First-principles data

* KBe₂BO₃F₂ [R32], initial structure: C2: HSE06 calculated Eg 8.19 eV; vs lab value: optical gap = 8.43 eV (UV absorption edge)
* NbMoB₂ [Amm2]: r²SCAN mass density 8.062 g cm⁻³, average nearest-neighbor distance 2.112 Å, a-axis lattice constant 3.121 Å, lattice constant b 3.228 Å, cell length c 8.607 Å, average distance from the Nb site to its 6 nearest neighbors 2.382 Å
* Ta₃Nb₂CN₄ [P3m1]: PBEsol atomic volume 10.8 A^3/atom
* CdBi2S4 [R-3m]: vdW-DF-C09 electron effective mass 0.22 m_e